Calculated properties

PBEsol gives BiInS2 in R3m (remark: doubtful) a lattice constant c of 22.39 Å.

r2SCAN gives Cu2GaBTe4 in I-4 (uniaxial strain ε = +1% along [100]) a lattice constant c of 11.40 Å, a density of 6.081 g/cm³, a mean distance to the nearest neighbour of 2.417 Å, a shortest distance from Ga to its first shell of neighbours of 2.632 Å, a longest distance from Ga to its first shell of neighbours of 2.634 Å and a mean transverse strain of -0.326 %.

r2SCAN predicts that ordered Sc2Hf0.5Ti0.5In3 in I4/mmm (+2.25% isotropic strain within the (001) plane) (remark: doubtful: two programs disagree under PBEsol) has a lattice constant c of 25.82 Å.

r2SCAN gives CdAg2SnTe4 in I-42m (remark: doubtful: two programs disagree under PBEsol) a lattice constant c of 13.03 Å.

r2SCAN predicts that VReAs in P4/nmm (remark: doubtful: two programs disagree under PBEsol) has a lattice constant c of 5.999 Å.

r²SCAN+rVV10 gives HgSiSbH in P3m1 (remark: doubtful: two programs disagree under rev-vdW-DF2) a lattice constant c of 7.693 Å.

r2SCAN gives Ga in R-3m (at 3 GPa) (remark: doubtful: two programs disagree under PBEsol) a lattice constant c of 18.10 Å.

r2SCAN gives ordered In0.5Al0.5P in P-4m2 (-3% isotropic strain within the (100) plane) a lattice constant c of 11.06 Å, a density of 3.824 g/cm³, a mean distance to the nearest neighbour of 2.407 Å, a shortest distance from In to its first shell of neighbours of 2.489 Å, a longest distance from In to its first shell of neighbours of 2.516 Å and a strain normal to the (100) plane of 2.205 %.

HSE06 gives ordered Rb0.5Li0.5GaS2 in I-4 (+1% isotropic strain within the (100) plane) a lattice constant c of 9.217 Å, a density of 3.073 g/cm³, a mean distance to the nearest neighbour of 2.442 Å, a shortest distance from Ga to its first shell of neighbours of 2.281 Å, a longest distance from Ga to its first shell of neighbours of 2.329 Å and a strain normal to the (100) plane of -0.783 %.

PBEsol gives WC-type NbN in P-6m2 (-2% biaxial strain in the (10-10) plane) a lattice constant c of 2.799 Å, a density of 8.566 g/cm³, a mean distance to the nearest neighbour of 2.187 Å, a shortest distance from Nb to its first shell of neighbours of 2.187 Å, a longest distance from Nb to its first shell of neighbours of 2.206 Å and a strain normal to the (10-10) plane of 1.260 %. As measured, unstrained NbN (WC type, P-6m2) has a = 2.95, c = 2.772 Å (N-deficient, NbN0.80-NbN0.90). As measured, unstrained NbN (phase not stated) has a density of 8470 kg/m³.

r2SCAN predicts that ordered AlP0.75As0.25 in P-4m2 (uniaxial strain ε = -0.8% along [100]) has a lattice constant c of 11.08 Å, a density of 2.730 g/cm³, a mean distance to the nearest neighbour of 2.379 Å, a shortest distance from Al to its first shell of neighbours of 2.371 Å, a longest distance from Al to its first shell of neighbours of 2.432 Å and a mean transverse strain of 0.197 %.

r2SCAN predicts that Au2AsPO8 in C2 (uniaxial strain ε = +1.2% along [010]) has a lattice constant c of 7.796 Å and a density of 5.873 g/cm³.

PBEsol predicts that Sr2Co3O5 in Immm (remark: doubtful) has a lattice constant c of 17.85 Å.

r2SCAN predicts that NaRuF6 in R-3 has a lattice constant c of 14.74 Å, a density of 3.395 g/cm³ and a mean distance to the nearest neighbour of 1.919 Å. Experimentally, it has a = 5.31, c = 14.77 Å (powder XRD).

r2SCAN predicts that Li2CdGeSe2Te2 in Fmm2 (remark: doubtful: two programs disagree under PBEsol) has a lattice constant c of 12.08 Å and a mean distance from the Li site to its 4 nearest neighbours of 2.627 Å.

PBEsol predicts that Cs2YbCl4 in I4/mmm (+0.75% isotropic strain within the (001) plane) has a lattice constant c of 16.94 Å, a density of 4.042 g/cm³, a mean distance to the nearest neighbour of 2.867 Å and a strain normal to the (001) plane of -0.352 %.

r2SCAN predicts that Ga2AlPSb2 in P3m1 (-2% isotropic strain within the (10-10) plane) has a lattice constant c of 10.10 Å, a density of 4.799 g/cm³, a mean distance to the nearest neighbour of 2.484 Å, a shortest distance from Ga to its first shell of neighbours of 2.333 Å, a longest distance from Ga to its first shell of neighbours of 2.618 Å and a strain normal to the (10-10) plane of 1.315 %.

r2SCAN gives Zr2TiCu in P4/mmm (+3% isotropic strain within the (100) plane) a lattice constant c of 8.039 Å, a density of 6.292 g/cm³, a mean distance to the nearest neighbour of 2.925 Å, a shortest distance from Cu to its first shell of neighbours of 2.893 Å, a longest distance from Cu to its first shell of neighbours of 3.191 Å and a strain normal to the (100) plane of -2.400 %.

r2SCAN predicts that CdZnGeSe4 in I-4 (uniaxial strain ε = +2.4% along [100]) has a lattice constant c of 11.70 Å, a density of 5.205 g/cm³, a mean distance to the nearest neighbour of 2.438 Å, a shortest distance from Se to its first shell of neighbours of 2.383 Å, a longest distance from Se to its first shell of neighbours of 2.645 Å and a mean transverse strain of -0.954 %.

r2SCAN predicts that RbKMgO2 in I4mm (remark: doubtful) has a lattice constant c of 14.16 Å.

r2SCAN predicts that RbAg2RhF6 in R-3 (+0.8% isotropic strain within the (11-20) plane) has a lattice constant c of 14.63 Å, a density of 5.176 g/cm³, a mean distance to the nearest neighbour of 2.133 Å, a shortest distance from Ag to its first shell of neighbours of 2.333 Å, a longest distance from Ag to its first shell of neighbours of 2.345 Å and a strain normal to the (11-20) plane of -0.885 %.

PBEsol gives LaNiO2 in P4/mmm (-2% biaxial strain in the (100) plane) a lattice constant c of 3.288 Å, a density of 7.738 g/cm³, a mean distance to the nearest neighbour of 2.072 Å, a shortest distance from O to its first shell of neighbours of 1.902 Å, a longest distance from O to its first shell of neighbours of 1.969 Å and a strain normal to the (100) plane of 1.445 %. In experiments on unstrained LaNiO2 (infinite-layer tetragonal, P4/mmm), a = 3.958, c = 3.363 Å (300 K, powder XRD).

HSE06 gives Mg6SeTe5 in R3 (+3% biaxial strain in the (10-10) plane) a lattice constant c of 22.67 Å, a density of 3.566 g/cm³, a mean distance to the nearest neighbour of 2.736 Å, a shortest distance from Te to its first shell of neighbours of 2.792 Å, a longest distance from Te to its first shell of neighbours of 2.860 Å and a strain normal to the (10-10) plane of -2.599 %.

r2SCAN predicts that Ti3Si4C7 in R3m (+1% biaxial strain in the (10-10) plane) has a lattice constant c of 56.19 Å, a density of 3.459 g/cm³, a mean distance to the nearest neighbour of 1.935 Å, a shortest distance from Ti to its first shell of neighbours of 1.983 Å, a longest distance from Ti to its first shell of neighbours of 2.105 Å and a strain normal to the (10-10) plane of -0.524 %.